Computed values

We ran r²SCAN on MgAuGa (P-62m) and found that its bulk modulus is 87 GPa.

When Ti3RhC2 (P63/mmc) is calculated with DFT-LDA, the bulk modulus is 239 GPa.

When Th$_{4}$PS$_{3}$ (Pm-3m) is calculated with r²SCAN, the bulk modulus is 121 GPa.

When BaTe$_{2}$O$_{6}$ (Cmcm) is calculated with r2SCAN+U, the bulk modulus is 87 GPa. In the lab, it shows a bulk modulus of 88 GPa (synchrotron X-ray diffraction in a diamond-anvil cell).

We ran r²SCAN on Mn$_{2}$TiO$_{6}$ (P-31m) and found that its bulk modulus is 247 GPa.

We ran r²SCAN on Cr$_{2}$Rh$_{3}$ (Cmcm) and found that its bulk modulus is 196 GPa.

We ran r²SCAN on B1 Ta4 Zn1 (P4/mcc) and found that its bulk modulus is 215 GPa.

We ran r2SCAN+rVV10 on ZrP$_{2}$Se$_{6}$ (R3) and found that its bulk modulus is 18 GPa.

We ran r2SCAN+rVV10 on AgBi5Nb4O18 (Cm) and found that its bulk modulus is 78 GPa.

When CsS$_{3}$Br$_{2}$ (P-1) is calculated with r2SCAN+rVV10, the bulk modulus is 10 GPa.

We ran r²SCAN on tetragonal rutile SnO$_{2}$ and found that its bulk modulus is 207 GPa. Measurements on it find a bulk modulus of 211.73 GPa (rutile, 298 K, isothermal, Hill average from single-crystal constants, ultrasonic pulse).

When GeSi$_{2}$O$_{6}$ (C2/c) is calculated with r²SCAN, the bulk modulus is 25 GPa.

We ran r²SCAN on YCoGa$_{3}$Ge (I4/mmm) and found that its bulk modulus is 88 GPa.

When SrYSi$_{4}$N$_{7}$ (P6$_{3}$mc) is calculated with r2SCAN+rVV10, the bulk modulus is 188 GPa.

When LaCo$_{3}$CuC (P6/mmm) is calculated with r²SCAN, the bulk modulus is 153 GPa.

We ran r²SCAN on Fe$_{4}$Ni$_{5}$Zn (Pmmm) and found that its bulk modulus is 188 GPa.

We ran r²SCAN on Hf$_{2}$N (Pnnm) and found that its bulk modulus is 200 GPa.

When ZnNi$_{2}$O$_{4}$ (I4$_{1}$/a) is calculated with r2SCAN+U, the bulk modulus is 190 GPa.

We ran r²SCAN on Li$_{8}$TiO$_{6}$ (P6$_{3}$cm) and found that its bulk modulus is 79 GPa.

When Mg$_{3}$VO$_{4}$ (P2/c) is calculated with r2SCAN+U, the bulk modulus is 171 GPa.

When BaZr(BO$_{3}$)$_{2}$ (R-3) is calculated with r2SCAN+rVV10, the bulk modulus is 102 GPa.

We ran r²SCAN on RhCu3H (Imma) and found that its bulk modulus is 178 GPa.

When beta-VTeO$_{4}$ (P2$_{1}$/c) is calculated with r²SCAN, the bulk modulus is 37 GPa.

When LiMn$_{2}$P$_{5}$O$_{16}$ (Pc) is calculated with r2SCAN+U, the bulk modulus is 52 GPa.